Computed values

Task: estimate the r2SCANh result for AsCsZn (P63/mmc).
Answer: computed band gap 1.23 eV

Q: What does HSE06 hybrid DFT give for Cr2Se2Te2Ti (Cm) (1 + 1 superlattice)?
A: The net magnetic moment is 1.14 μB per atom.

Q: What does DFT (PBEsol) give for Ta2Zr2In2AlGa (P4mm) (2 + 2 superlattice)?
A: The volume is 18.6 Å³ per atom.

Task: estimate the r2SCAN meta-GGA result for KO2Rb (C2/m) (2 + 2 superlattice).
Answer: formation energy -1.19 eV per atom

Q: What does HSE06 hybrid DFT give for Al3IrRh2 (P4/mmm)?
A: The volume is 13.1 Å³ per atom.

Task: estimate the SevenNet-l3i5 (machine-learned potential) result for AuCa2O3 (C2/m).
Answer: bulk modulus 81 GPa

Q: What does HSE06 hybrid DFT give for BiSbTe2U2 (P-4m2) (1 + 1 superlattice) (remark: doubtful: it includes the strain energy of another functional's geometry)?
A: The formation energy is -1.06 eV per atom.

Task: estimate the MACE-MPA-0 (machine-learned potential) result for CdPdPtSc (I-4m2).
Answer: bulk modulus 126 GPa

Q: What does HSE06 hybrid DFT give for AgCuP2Rb4 (Amm2) (2 + 2 superlattice)?
A: The formation energy is -0.33 eV per atom.

Task: estimate the DFT-LDA result for Cu2GeS3 (Imm2).
Answer: computed band gap 0.00 eV
As measured, Cu2GeS3 (Cc) has a band gap of 1.59 eV (exciton photoluminescence).

Q: What does r2SCAN meta-GGA give for Ir2Si3V (R3m)?
A: The formation energy is -0.63 eV per atom.

Q: What does SevenNet-l3i5 (machine-learned potential) give for HgMnZn3Zr (R3m)?
A: The elastic constant C44 is 31.14 GPa, the highest zone-centre vibration of the computed cell is 280.6 cm⁻¹, the Poisson's ratio (Hill average) is 0.340, the longitudinal speed of sound in a polycrystal is 3.863 km/s, the transverse speed of sound in a polycrystal is 1.901 km/s and the elastic Debye temperature is 245.6 K.

Q: What does SevenNet-0 (machine-learned potential) give for Al3AsGa3N3P2 (Pm) (1 + 1 superlattice)?
A: The transverse speed of sound in a polycrystal is 2.872 km/s and the elastic Debye temperature is 380.2 K.

Task: estimate the r2SCAN+rVV10 result for Ni3RuTaTi (R3m).
Answer: density of states within about 0.4 eV of the Fermi level 1.150 states/eV per atom

Task: estimate the DFT-LDA result for AsAuBa2 (Fm-3m).
Answer: computed band gap 0.48 eV

Task: estimate the r2SCAN meta-GGA result for CsAuHgTeSe (Aem2) (1 + 1 superlattice).
Answer: formation energy -0.62 eV per atom